DFT results

At the HSE12 level, C40 NbGe2 shows a calculated band gap of 0.00 eV. In the lab, it shows a band gap of 0 eV (a metal, no gap).

According to DFT-r2SCAN, NiAgRuCu2Al5 [Cm, no. 8] has a volume of 14.4 Å³/atom.

At the DFT-PBEsol level, the As_Se defect (site 4 of 4) in MgZnSSe [Pm, no. 6] (substituted fraction x = 1/8) shows a calculated widest gap near the Fermi level of 1.337 eV and a calculated gap between filled and empty levels of 0.000 eV.

According to DFT-PBEsol, the La3Mn2N5(010) surface [Immm, no. 71] (7.5 Å thick layer) (remark: not the ground state) has a surface energy of 1.32 J/m2.

According to vdW-DF, Zn substituting for Si (4-fold site) in La2Pt4InSi3 [C222] (1 in 9) (remark: doubtful: it includes the strain energy of another functional's geometry) has a substitution energy of -0.41 eV.

According to DFT-HSE06, the (11-20) surface of Ta2W3Mo4 [P-3m1] (4.5 Å film) has a work function of 4.51 eV.

According to DFT-r2SCAN, MnFe2F8 [I-42m] (remark: not the ground state) has a calculated band gap of 0.55 eV.

At the SCAN+rVV10 level, the TiNbV(110) surface [P4/nmm, no. 129] (8.9 Å thick layer) shows a work function of 4.69 eV.

At the r2SCAN+SOC level, the Rh_Pd⁰ defect in RhPd2In4 [I4/mmm, no. 139] (28-atom cell, chemical potentials of the pure elements) (remark: doubtful: it includes the strain energy of another functional's geometry) shows a formation energy of 0.03 eV.

According to DFT-r2SCAN, the Hf_Ta defect (14-fold site) in Ta5Al3 [Fmmm, no. 69] (substituted fraction x = 1/20) has a lattice constant a of 9.628 Å, a lattice constant b of 9.639 Å, a lattice constant c of 11.78 Å, a mean distance from the doped site to its 14 nearest neighbours of 3.007 Å and a change in volume per atom of 0.731 %.

According to HISS, the Sc3PdGe3(100) surface [C2/m, no. 12] (9.5 Å thick layer) has a work function of 3.81 eV.

At the BEEF-vdW level, the Pt5Pd3(110) surface [P4/mmm, no. 123] (9.8 Å thick layer) shows a density of states within about 0.2 eV of the Fermi level of 1.803 states/eV per atom.

At the DFT-HSE06 level, the Va_Al⁰ defect (site 4 of 4) in Ga2Al4N3P3 [Cm, no. 8] (simulation box of 48 atoms) shows a calculated widest gap near the Fermi level of 1.288 eV and a calculated gap between filled and empty levels of 0.000 eV.

According to optB88-vdW, the Bi_Sb defect in LaAgSb [P6_3/mmc, no. 194] (substituted fraction x = 1/12) (remark: doubtful: it includes the strain energy of another functional's geometry) has a substitution energy of 0.43 eV.

According to DFT-HSE06, the Sc4CP2(100) surface [Pbam, no. 55] (12.9 Å thick layer) has a work function of 3.70 eV.

According to DFT-r2SCAN, SrCaPdGa [Amm2] has a density of states within about 0.2 eV of the Fermi level of 0.560 states/eV per atom and a mean Fermi velocity of 4.949 10⁵ m/s.